DFT results

At the AM05 level, the strontium palladium phosphide SrPdP (space group P-6m2) shows a lowest optical-branch frequency at the BZ center (negative for an imaginary mode) of 114.3 cm-1. According to GGA-PBEsol, the magnesium zinc oxide Mg4ZnO5 (space group I4/mmm) (at 9 GPa) has a lowest optical-branch frequency at the BZ center (negative for an imaginary mode) of 136.5 cm-1, a mean κ_lat (T = 300 K) of 30.46 W/m·K, a phonon thermal conductivity perpendicular to the c-axis at 300 K of 34.34 W/m·K and a directionally averaged lattice thermal conductivity at 300 K without isotope scattering of 32.54 W/m·K. According to GGA-PBEsol, the lithium hydride LiH (space group R3m) has a lowest optical-branch frequency at the BZ center (negative for an imaginary mode) of 214.8 cm-1, a mean high-frequency relative permittivity of 4.365, a n_∞ (orientational average) of 2.089 and a birefringence n_∥ − n_⊥ relative to the optic axis of 0.031. When LiH (Fm-3m) is measured, the electronic permittivity is 3.6 (low temperature) and the refractive index is 1.9 (prism indices at 436-589 nm extrapolated to infinite wavelength). At the r²SCAN level, intermetallic Y2CuAg (space group Amm2) shows a lowest optical-branch frequency at the BZ center (negative for an imaginary mode) of 97.52 cm-1.